DFT results

RhCo3 (space group Cmmm); PBEsol; net magnetic moment 1.44 μB/atom
Ba3Al2Si2 (space group Immm), -1% biaxial strain in the (001) plane; r²SCAN; volume 31.1 Å³/atom; vs expt.: unstrained Ba3Al2Si2 (Immm): volume = 29.86 Å³/atom (diffraction)
NiFe (space group R-3m); EAM (force field); energy relative to the P4mm structure -10.30 meV/atom
Ba2SrTi3O9 (space group Cmm2), -2.4% biaxial strain in the (010) plane; PET-OMat-S (machine-learned potential); volume 12.7 Å³/atom
AgAu2 (space group Cmcm), +1% biaxial strain in the (001) plane; vdW-DF2; density of states within about 0.2 eV of the Fermi level 0.272 states/eV per atom
trigonal tellurium, +1% uniaxial strain along [11-20]; LDA; energy relative to the unstrained cell 0.189 meV/atom; uniaxial stress, positive in tension 0.336 GPa
W3MoGeSi7 (space group Cm), +2.4% biaxial strain in the (001) plane; SevenNet-l3i5 (machine-learned potential); volume 14.3 Å³/atom
Nb2TaK3O9 (space group Amm2, #38), +1.5% biaxial strain in the (100) plane; r²SCAN; volume 13.2 Å³/atom